Simulation summary

PBE gives hexagonal close-packed Ti a mean atomic volume of 17.4 Å^3/atom. In experiments on it, the volume is 17.64 Å³/atom (diffraction). r²SCAN+D3(BJ) predicts that wurtzite CuCl in P63mc has a mean atomic volume of 18.9 Å^3/atom. When it is measured, the volume is 21.25 Å³/atom (diffraction). PET-MAD-S 1.6 (machine-learned potential) gives monoclinic PbSi₃ in No. 12 a mean atomic volume of 24.4 Å^3/atom. CHGNet 0.3.0 (machine-learned potential) predicts that tetragonal TiMo₅ in No. 123 (-1% uniaxial strain along [100]) has a mean atomic volume of 15.8 Å^3/atom. PET-OMAD-S (machine-learned potential) gives orthorhombic TiWO₅ in No. 25 (-1.6% uniaxial strain along [010]) a mean atomic volume of 12.9 Å^3/atom. PBE gives trigonal Al₆P₃As₂Sb in No. 156 a mean atomic volume of 23.1 Å^3/atom. SevenNet-l3i5 (machine-learned potential) gives LiV2O4 in P21/m (-3% uniaxial strain along [001]) a mean atomic volume of 11.6 Å^3/atom. Experiment gives unstrained LiV2O4 (Fd-3m) a volume of 10.00 Å³/atom (295 K, diffraction). PET-OMAD-S (machine-learned potential) gives hexagonal Cs₂Se in No. 194 (at 0.5 GPa) a mean atomic volume of 37.9 Å^3/atom. PBE gives YGaAlN3 in P21 (+2.4% uniaxial strain along [010]) a mean atomic volume of 13.2 Å^3/atom. PBEsol predicts that hexagonal AuHg in No. 194 has a mean atomic volume of 22.3 Å^3/atom. SevenNet-l3i5 (machine-learned potential) predicts that rhombohedral MgZn₄O₅ in No. 166 has a mean atomic volume of 10.1 Å^3/atom. PBEsol predicts that cubic TiIn₃N₄ in No. 221 has a mean atomic volume of 12.0 Å^3/atom.